DFT results

We ran HSE06 on triclinic C₈H₅F₃N₂O (P1̄) and found that its calculated Eg is 3.4 eV.
When trigonal NpCm₂O₆ (P3̄m1) is calculated with HSE06, the calculated Eg is 2.0 eV.
We ran HSE06 on monoclinic Li₃Ce₂AgS₆ (C2/m) and found that its calculated Eg is 1.1 eV.
When monoclinic Na₂In₂TeS₆ (C2/m) is calculated with r2SCAN, the calculated Eg is 1.8 eV.
We ran HSE06 on orthorhombic Y₂InCl₇ (Pnma) and found that its calculated Eg is 4.7 eV.
We ran HSE06 on PbIn2I2Br2 (C2/m) and found that its calculated Eg is 1.9 eV.
When monoclinic Fr₂SiS₃ (C2/m) is calculated with r2SCAN+rVV10, the calculated Eg is 3.3 eV.
When tetragonal BaSrMnZn₂As₂O₂ (I4mm) is calculated with r2SCAN, the calculated Eg is 0.0 eV.
We ran HSE06 on Cu3V2O8 (P21/c) and found that its calculated Eg is 3.3 eV. Experimentally, Cu3V2O8 (P-1) has a band gap of 2.18 eV (powder, diffuse reflectance).
When monoclinic Y₂Ni₂Zn (C2/c) is calculated with r2SCAN, the calculated Eg is 0.0 eV.
When orthorhombic K₃HF₂ (Immm) is calculated with HSE06, the calculated Eg is 5.4 eV.
When monoclinic Tl₂Ag₂NpSe₄ (C2/m) is calculated with HSE06, the calculated Eg is 1.5 eV.